Computed values

crystal	space group	system	functional	remark	result	expt.
ZrSiO4	P63mc	-	r2SCAN	-	average volume per atom 23 Å³ per atom	ZrSiO4 (I41/amd): volume = 10.97 Å³/atom (diffraction)
orthorhombic Zr-Cr-Pt compound Zr₂CrPt	Cmmm, No. 65	-	BLYP	-	electronic DOS in a window of about ±0.4 eV centered on the Fermi energy 0.831 states/eV per atom; electron spin polarization in an energy window around EF -22.04 %; maximum local spin moment 0.613 Bohr magnetons	-
VZr2Se5S	Cm	-	HSE12s	doubtful: the run may have ended in a false, metastable or unconverged electronic or spin state	net magnetic moment μ 0.2 μB per atom	-
trigonal CaScCu₂Ge₂ (calcium scandium copper germanide)	P3̄m1, No. 164	-	r2SCAN	-	E_f -0.6 eV per atom	-
La2AlNiO6	C2/m	-	PBEsol+SOC	-	maximum local spin moment 0.743 Bohr magnetons; maximum on-site orbital magnetic moment (absolute value) 0.087 Bohr magnetons	-
rhombohedral In₄AlP₄Sb	R3m, No. 160	-	r2SCAN	-	effective mass of electrons 0.08 m0	-
cubic Mg-Y-Au compound MgYAu₄	F4̄3m, No. 216	-	HSE06	-	electronic DOS in a window of about ±0.2 eV centered on the Fermi energy 0.491 states/eV per atom	-
marcasite-type IrN₂	-	-	HSEsol	-	average volume per atom 9 Å³ per atom	-
Sc6Cu4AlIn	I4/mmm	-	r2SCAN	-	average volume per atom 18 Å³ per atom	-
cubic LuNi₄Ge (lutetium nickel germanide)	F4̄3m, No. 216	on the lattice of LuNi4Sn	LDA (VWN)	-	electronic DOS in a window of about ±0.2 eV centered on the Fermi energy 0.903 states/eV per atom	-
rhombohedral Ag₂InSnSb₂ (silver indium tin antimonide)	R3m, No. 160	-2.25% uniaxial strain along [0001]	r2SCAN	-	lowest ω_opt(Γ) (< 0 if imaginary) 32.95 cm⁻¹	-
trigonal SrV₂PdSe₈ (strontium vanadium palladium selenide)	P3̄, No. 147	-	r2SCAN	-	calculated direct band gap 0.532 eV	-
tetragonal AlNbO₄ (aluminum niobium oxide)	I4̄m2, No. 119	-2% biaxial strain in the (001) plane	PBEsol	without LO-TO splitting	highest optical phonon frequency at Γ 754 cm⁻¹	-
InGa2AlAs4	Pmm2	-0.8% biaxial strain in the (001) plane	HSE06	-	lowest ω_opt(Γ) (< 0 if imaginary) 57.30 cm⁻¹	-
trigonal Ir-Ni-Cu compound IrNiCu	P3m1, No. 156	-	MACE-MPA-0 (machine-learned potential)	-	compression modulus 222 GPa	-
orthorhombic La₂ZrScGe₂ (lanthanum zirconium scandium germanide)	Immm, No. 71	-	HSE06	-	calculated bandgap 0.0 eV	-
tetragonal CsNaMg₂P₂ (cesium sodium magnesium phosphide)	P4mm, No. 99	-	PBEsol	doubtful	static k value 13	-
AgGaSn2	P4/mmm	-	PBEsol	-	compression modulus 63 GPa	-
AlAgCu2	P4mm	-	PBEsol	-	compression modulus 135 GPa	-
Rb3O4F	I4/mmm	-	AM05	-	calculated bandgap 0.0 eV	-
cubic Lu-Al compound LuAl	Pm3̄m, No. 221	+1.6% uniaxial strain along [001], other dimensions held	SevenNet-l3i5 (machine-learned potential)	-	lowest ω_opt(Γ) (< 0 if imaginary) 230.0 cm⁻¹	-
orthorhombic Hf-Ta-Nb-Mo compound HfTaNbMo₃	Cmm2, No. 35	-	HSE03	-	electronic DOS in a window of about ±0.2 eV centered on the Fermi energy 0.792 states/eV per atom	-
monoclinic Sc₆AsP₂S₃	C2/m, No. 12	-	r²SCAN-L	-	average volume per atom 18 Å³ per atom	-
ramsdellite TiO₂	Pnma, No. 62	+1.2% biaxial strain in the (100) plane	r2SCAN	-	lowest ω_opt(Γ) (< 0 if imaginary) 57.26 cm⁻¹; one-third of the trace of the high-frequency dielectric tensor 5.714; static refractive index n(0) averaged over directions 2.390	unstrained TiO2 (anatase, I41/amd): refractive index = 2.55 (in air); unstrained TiO2 (rutile, P42/mnm): electronic permittivity = 7.37 (weighted mean over directions)